First-principles data

Experimentally, unstrained FeP (MnP-type orthorhombic, helimagnetic, Pnma) has an ordered moment of 0.37 μB (for Fe, neutron diffraction).
Q: What does GGA-PBEsol give for FeP (space group #62) (fixed FeAs cell)?
A: The electronic density of states near the Fermi level (within about 0.4 eV) is 0.575 states/eV per atom and the maximum atom-resolved spin moment is 1.187 μ_B.

Q: What does GGA-PBEsol give for LiCoSc2 (space group #225) (fixed LiRhSc2 cell)?
A: The average nearest-neighbor distance is 2.807 Å and the mean distance between the cobalt site and the 8 closest atoms is 2.807 Å.